DFT results

formula & symmetry & functional & remark & energy of formation [eV per atom] & experiment \\
\hline
orthorhombic PdS₂ & - & PET-MAD (a learned potential that was trained on r2SCAN), at its own relaxed structure and not DFT's & - & -0.34 & formation enthalpy = -19 kcal/mol \\
SnGa₄Se₇ & Pc, monoclinic & r²SCAN & - & -0.68 & - \\
C54 TiSi₂ & - & r2SCAN+D3 & - & -0.58 & formation enthalpy = -170.9 kJ/mol (powder, high-temperature calorimetry) \\
NdPO₄ & P2₁/c, monoclinic & B3LYP & - & -3.21 & formation enthalpy = -1965 kJ/mol (monazite, powder, 298.15 K, high temperature drop solution calorimetry) \\
CeNaP₂Se₆ & P2₁/c, monoclinic & rVV10 & - & -0.74 & - \\
SeO2 & P42/mbc & LAK & - & -0.74 & formation enthalpy = -230 kJ/mol (298 K) \\
AgTe & Pnma, orthorhombic & AM05 & - & -0.02 & - \\
demicheleite-(Br) (BiSBr) & Pnma & HSE06+D3 & - & -0.62 & formation enthalpy = -168 kJ/mol (give or take 0.02, at 298 K, from decomposition pressures) \\
In(OH)3 & R-3 & PBE0 & - & -1.31 & In(OH)3 (cubic, Im-3): formation enthalpy = -1.36 eV/atom \\
InBiBa₂Se₅ & Cmc2₁, orthorhombic & MS2 & - & -1.30 & - \\
Ag₈GeS₆ & Pna2₁, orthorhombic & rev-vdW-DF2 & it relaxed far from the starting structure & -0.15 & formation enthalpy = -288 kJ/mol (at 298 K, by electromotive force measurements) \\
chalcopyrite-type ZnSiP₂ & - & GGA-PBEsol & - & -0.32 & formation enthalpy = -123.9 kJ/mol \\
h-InTbO₃ & - & PBE+D3 & - & -2.62 & - \\
MgLiPO₄ & Pnma, orthorhombic & DFT-LDA & - & -2.88 & - \\
GaCl₃ & C2/m, monoclinic & r²SCAN & - & -1.30 & formation enthalpy = -525 kJ/mol (298 K, thermochemical tables) \\
ilmenite TiNiO₃ & - & vdW-DF-cx & - & -2.19 & formation enthalpy = -1202.4 kJ/mol (298 K) \\
BiPdLa & F4̄3m, cubic & revPBE & - & -0.98 & - \\
K₂SiO₃ & P2₁/c, monoclinic & GGA-PBEsol & - & -2.38 & K2SiO3 (orthorhombic): formation enthalpy = -1589.9 kJ/mol (298 K) \\
L12 Pt₃Fe & - & HSE & - & -0.44 & formation enthalpy = -82.78 kJ/mol (high-temperature direct synthesis calorimetry) \\
ZnLi₂Ge & F4̄3m, cubic & HSE06+D3 & - & -0.45 & - \\
GdN & Fm3̄m, cubic & PBE+D3 & - & -1.71 & formation enthalpy = -331 kJ/mol (rock salt) \\
HgGdCsSe₃ & Cmcm, orthorhombic & rVV10 & - & -1.24 & - \\
ZnNa₂Ge₂Se₆ & I4/mcm, tetragonal & GGA-PBE & - & -0.62 & - \\
tetragonal PbTiO3 & P4mm & r2SCAN+D3 & - & -2.57 & formation enthalpy = -1145.2 kJ/mol (tetragonal, 298 K) \\
Bi₂Ca & Cmcm, orthorhombic & r²SCAN & - & -0.62 & - \\
PtLa & Cmcm, orthorhombic & DFT-LDA & - & -1.11 & formation enthalpy = -199 kJ/mol (298 K, high temperature calorimetry) \\
SmScO3 & Pnma & GGA-PBEsol & - & -3.59 & - \\
rutile-type IrO₂ & - & LAK & - & -1.07 & formation enthalpy = -250 kJ/mol \\
cubic TiBaO₃ & Pm3̄m, cubic & vdW-DF-cx & - & -3.31 & TiBaO3 (P4mm): formation enthalpy = -1659.8 kJ/mol (298 K) \\
ε-FeSi & P213 & GGA-PBEsol & - & -0.62 & formation enthalpy = -0.412 eV/atom (298 K) \\
CaO₂H₂ & P3̄m1, trigonal & GGA-PBEsol & - & -1.95 & formation enthalpy = -986.09 kJ/mol (portlandite, 298 K) \\
Sn₂BaS₅ & Pccn, orthorhombic & vdW-DF-cx & - & -0.93 & - \\